Benchmark for monoclinic Fe3Se4

Density. Calculations give 7.01 g/cm³ with GGA-PBE and 6.07 g/cm³ with r2SCAN+rVV10. In the lab it is 6.52 g/cm³ (monoclinic, pseudo NiAs type, powder, 293 K, X-ray density from cell, neutron diffraction).

Net moment. Calculations give 0 μB/atom with r2SCAN+rVV10 and 0.647 μB/atom with GGA-PBE. In the lab it is 0.1286 μB (saturation moment per atom, powder, experimental value quoted from Lambert-Andron 1969).

Formation energy. Calculations give -0.331 eV/atom with r2SCAN+rVV10. In the lab it is -235 kJ/mol, or -0.3479 eV/atom (formation enthalpy, powder, 298.15 K, assessed thermochemical data).

Band gap. Calculations give 0.00 eV with GGA-PBE and 0.00 eV with r2SCAN+rVV10. In the lab it is 0 eV (metallic, no gap).

Volume. Calculations give 16.36 Å³/atom with GGA-PBE, 18.88 Å³/atom with r2SCAN+rVV10 and 16.36 Å³/atom with MACE-MPA-0 (machine-learned potential). In the lab it is 17.70 Å³/atom (diffraction).